First-principles data

Within rev-vdW-DF2, orthorhombic MnTiO2Br2 (Pmm2, #25) (+2% uniaxial strain along [100]) is found to have a largest single-site spin moment (m_max) of 4.313 μB, an E_strained − E_unstrained of 2.632 meV atom⁻¹ and a stress along the uniaxial loading direction (positive for tension) of 2.336 GPa.
trigonal Ti5TaAl2C4 (P3m1, #156) (+1.2% biaxial strain in the (0001) plane) was studied in PET-OMat-S (machine-learned potential), where its volume equals 13.1 Å3/atom.
Within DFT-r2SCAN, cubic argentous oxide (+1.2% shear strain between [001] and [110]) (remark: without LO-TO splitting) is found to have a highest optical phonon frequency at Γ of 551 cm-1. Measurements on unstrained Ag2O (Pn-3m) find a highest zone-centre phonon of 540 cm⁻¹ (powder, 300 K, far-infrared absorption).
GeSi4C5 (I-4m2) (+1.2% uniaxial strain along [110]) was studied in DFT-PBEsol, where its E_strained − E_unstrained equals 1.496 meV atom⁻¹ and its stress along the uniaxial loading direction (positive for tension) equals 3.784 GPa.
rhombohedral In5Cl9 (R-3c, #167) was studied in HSE06@PBE, where its calculated Eg (direct) equals 3.644 eV.
monoclinic ZrV2N3 (C2/m, #12) was studied in MACE-MPA-0 (machine-learned potential), where its formation energy per atom equals -1.24 eV atom⁻¹.
Within DFT-HSE06, GaN (P63/mmc) is found to have a calculated Eg (direct) of 2.725 eV. Measurements on GaN (wurtzite, P63mc) find a band gap of 3.44 eV (300 K).
A two-dimensional crystal of ZrSe2 (zirconium(IV) selenide) (+1.2% uniaxial strain along a shortest lattice vector) was studied in PBE0@PBE, where its E_vac − E_CBM equals 4.38 eV.
Within CHGNet 0.3.0 (machine-learned potential), tetragonal CaTa2O6 (calcium metatantalate) (P42/mnm, #136) (+2.4% biaxial strain in the (100) plane) is found to have an E_strained − E_unstrained of 9.482 meV atom⁻¹ and a mean in-plane stress σ∥ (positive = tensile) of 5.072 GPa.
Within DFT-PBEsol, orthorhombic Hf2Au3Ga3 (Amm2, #38) is found to have a density of states within about 0.2 eV of the Fermi energy of 0.507 states/eV per atom.
Within DFT-PBEsol, orthorhombic Sn2ZrTiO6 (Pmm2, #25) (on the lattice of Pb2ZrTiO6) (remark: without LO-TO splitting) is found to have a highest optical phonon frequency at Γ of 734 cm-1.
GaAlN2 (P3m1) (+1% biaxial strain in the (0001) plane) was studied in DFT (LDA), where its calculated band gap Eg equals 2.88 eV.